Calculated properties

trigonal ZrSeS (P3m1, trigonal)
functional: HSE06+D3
theoretical band gap: 1.1 eV
expt.: ZrSeS (alloy, P-3m1): band gap 1.32 eV (optical absorption)

β-beryllium iodide
functional: HSEsol
theoretical band gap: 5.0 eV

Ba2CuTeO6 (C2/m), on the r2SCAN structure
functional: PBEsol with ACBN0's U's
theoretical band gap: 1.1 eV

orthorhombic Cs2CuNbSe4 (Fddd, orthorhombic)
functional: HSE06+D3
theoretical band gap: 2.6 eV

orthorhombic CaSi2B2O8 (Pnma, orthorhombic)
functional: B3LYP
theoretical band gap: 7.9 eV

orthorhombic iridium(III) sulfide (Pbcn, orthorhombic)
functional: optB86b-vdW
theoretical band gap: 0.8 eV

zinc-blende indium arsenide (F-43m, cubic), geometry: r2SCAN-rVV10
functional: DD-RSH-CAM
remark: without spin–orbit coupling, which may invert its bands
theoretical band gap: 0.5 eV
expt.: band gap 0.36 eV (sphalerite, at Γ)

Ag3VO4 (C2/c)
functional: revTPSS
theoretical band gap: 0.8 eV

NdVO4 (I41/amd)
functional: RPBE
remark: 4f levels left out
theoretical band gap: 3.0 eV
expt.: optical gap 3.72 eV (at room temperature, by reflectance and optical absorption, on a single crystal)

triclinic Cs2In2(Te4O10)(TeO3)2 (P-1, triclinic)
functional: HSE06+D3
theoretical band gap: 4.4 eV

Tl2Hg3S4 (C2/c)
functional: vdW-DF2
remark: it relaxed far from the starting structure
theoretical band gap: 1.4 eV
expt.: optical gap 2.05 eV (at an unstated temperature)

hexagonal Fe2BP3O12 (P63/m, hexagonal)
functional: HSE06+D3
theoretical band gap: 4.2 eV